Simulation summary

DFT (r2SCAN) gives orthorhombic La3AlSn3 (Cmcm, No. 63) a density of 6.23 g cm⁻³, a formation energy ΔEcp relative to the most competing phases of 91 meV atom⁻¹, an atomization energy per atom of 4.32 eV atom⁻¹ and a DOS at the Fermi level of 0.55 per eV per atom.

DFT (r2SCAN) gives tetragonal Nb4VGe3 (I4/mcm, No. 140) an average volume per atom of 16.0 Å3/atom.

HSEsol predicts that Ag2SeO4 (Fddd) has a theoretical minimum direct band gap of 2.37 eV, a density of 5.88 g cm⁻³ and a formation energy ΔEcp relative to the most competing phases of -65 meV atom⁻¹.

DFT (r2SCAN) gives the (001) surface plane of tetragonal SmTiGe (I4/mmm, No. 139) a workfunction of 2.31 eV.

r2SCAN+U predicts that rhombohedral Ni8InSn8O3(BO3)15 (R3, No. 146) has a shear modulus of 85 GPa and an E-modulus of 217 GPa.

DFT (r2SCAN) gives the (102) surface plane of tetragonal Zn3BeSe4 (I-42m, No. 121) a surface formation energy of 0.44 J/m^2.

DFT (r2SCAN) gives tetragonal Rh2InGa (P4/mmm, No. 123) a formation energy per atom of -0.62 eV atom⁻¹.

r2SCAN+rVV10 predicts that KZn(HPO4)(H2PO4)·H2O (P-1) has a formation energy per atom of -1.84 eV atom⁻¹.

DFT (r2SCAN) predicts that cubic Na15Sn4 (I-43d, No. 220) has a formation energy per atom of -0.21 eV atom⁻¹.

hybrid DFT (HSE06) gives orthorhombic Sn24O47 (Amm2, No. 38) (non-spin-polarized) a density of 6.91 g cm⁻³.

DFT (r2SCAN) gives Tm4Ir7Ge6 (Im-3m) a formation energy of the most stable exchange antisite pair of 2.42 eV.

DFT (r2SCAN) predicts that Y4Rh9Si5 (R-3m) has a formation energy per atom of -1.08 eV atom⁻¹.

DFT (r2SCAN) predicts that the (221) surface plane of tetragonal Hf2TcGa2 (P4/mbm, No. 127) has a surface formation energy of 2.23 J/m^2.

BEEF-vdW, on RPBE's structures predicts that the (121) surface plane of orthorhombic Hf3Cu4Si4 (Immm, No. 71) (slab: large) has a ΔE_ads of H* (DFT, BEEF-vdW) of -0.25 eV.

the study of a defect (r2SCAN, against HSE06's band edges) gives a N(O) center in cubic Mg6NiO8 (Fm-3m, No. 225) an energy of formation of the defect with the Fermi energy at the gap centre, in the growth limit that favours it of 5.17 eV and a ΔHf of the defect at EF = E_VBM + Eg/2 on its energetically preferred site, in its most favorable growth limit of 5.17 eV.

DFT (r2SCAN) predicts that orthorhombic Zr2Rh3Pd3 (Pmmm, No. 47) has a B0 of 204 GPa.

the study of adsorption in HSE06+D4 (starting from r2SCAN's structures) predicts that the (131) surface plane of monoclinic Ti6N5 (C2/m, No. 12) has a ΔE_H* (HSE06+D4) of -0.79 eV, a ΔE_Cl* (HSE06+D4) of -2.41 eV and a HSE06+D4 adsorption energy difference (H minus Cl) of 1.62 eV.

DFT (r2SCAN) predicts that orthorhombic Ag3PSe4 (Pmn21, No. 31) has a B0 of 42 GPa.

hybrid DFT (HSE06) predicts that monoclinic Nd3Si2S8Br (C2/c, No. 15) has an average volume per atom of 23.6 Å3/atom. In experiments on it, the volume is 22.97 Å³/atom (diffraction).

r2SCAN+rVV10 gives vacancy-ordered double perovskite Rb2HfCl6 (Fm-3m, No. 225) a density of 3.70 g cm⁻³, a formation energy ΔEcp relative to the most competing phases of -108 meV atom⁻¹ and an atomization energy per atom of 4.16 eV atom⁻¹.

r2SCAN, against HSE06's band edges gives a Si(P) center in tetragonal InAlP2 (P-4m2, No. 115) a donor ionization energy ΔED from the conduction band edge of 2.20 eV, a deepest defect energy level (above the VBM or below the CBM, whichever is closer) of 0.72 eV, an acceptor charge transition level referenced to the VBM of 0.72 eV, a classical capture barrier of 1.84 eV and an E_peak of the acceptor emission of 1.32 eV.

RPBE gives the (010) surface of Cu2CdSiTe3Se (Cm) (remark: relaxed again to a volume 9% larger than its try's) an Ead of H using RPBE of 0.54 eV.

DFT (r2SCAN) predicts that tetragonal PrCu2Ge2 (I4/mmm, No. 139) has an average volume per atom of 17.7 Å3/atom.

DFT (r2SCAN) gives the (331) surface plane of cubic W31Cd (Fm-3m, No. 225) a surface formation energy of 3.58 J/m^2.